{"compound": "NiFe", "space_group": "R-3m", "system": "+2% uniaxial strain along [11-20]", "method": "MACE-MPA-0 (machine-learned potential)", "energy relative to the unstrained cell [meV/atom]": 2.096, "uniaxial stress, positive in tension [GPa]": 2.760}
{"compound": "B8N7P", "space_group": "Cm", "system": "-0.8% uniaxial strain along [100]", "method": "GFN1-xTB (tight binding)", "energy relative to the unstrained cell [meV/atom]": 0.994, "uniaxial stress, positive in tension [GPa]": -6.130}
{"compound": "GaAl3N4", "space_group": "P3m1", "system": "-1.5% biaxial strain in the (0001) plane, other dimensions held", "method": "PET-MAD-S 1.6 (machine-learned potential)", "energy relative to the unstrained cell [meV/atom]": 7.634, "mean in-plane stress, positive in tension [GPa]": -7.910}
{"compound": "LiAgP2S6", "space_group": "C2", "method": "PBEsol", "remark": "doubtful", "hole mass (harmonic mean over directions) [m_e]": 0.976}
{"compound": "AlB7N8", "space_group": "Imm2", "system": "under 4 GPa", "method": "LDA", "volume [Å³/atom]": 8}
{"compound": "Na6Cr7O14", "space_group": "R-3", "method": "PBE+U", "lattice constant a [Å]": 7.993, "lattice constant c [Å]": 16.23}
{"compound": "TaMo3S7Te", "space_group": "Cm", "system": "-1% biaxial strain in the (100) plane", "method": "vdW-DF-cx", "volume [Å³/atom]": 19}
{"compound": "ordered Ba0.5Sr0.5TiO3", "space_group": "Pm", "system": "under 3 GPa", "method": "PET-MAD-S 1.6 (machine-learned potential)", "volume [Å³/atom]": 12}
{"compound": "HfWCN", "space_group": "Pmn21", "system": "on the lattice of NbWCN", "method": "r2SCAN", "calculated band gap [eV]": 0.0}
{"compound": "Hf2SSe3", "system": "sheet, on the lattice of Pt2SSe3", "method": "PBE+D3(BJ)", "ionization potential [eV]": 5.5}
{"compound": "L12 Ni3Fe", "system": "under 7.5 GPa", "method": "PBEsol", "density of states within about 0.2 eV of the Fermi level [states/eV per atom]": 0.748, "mean Fermi velocity [10⁵ m/s]": 2.892, "spin polarisation near the Fermi level [%]": -58.84, "largest spin moment on one atom [μB]": 2.792, "Drude plasma energy (mean over directions) [eV]": 5.999, "resistivity times mean free path, ρλ (mean over directions) [10⁻¹⁶ Ω m²]": 8.258, "experiment": "Ni3Fe (Pm-3m) at ambient pressure: ordered moment = 2.97 μB (for Fe, neutron diffraction)"}
{"compound": "inverse perovskite Ti3InN", "system": "+2.25% uniaxial deformation along [110]", "method": "SevenNet-0+D3(BJ) (machine-learned potential)", "volume [Å³/atom]": 14}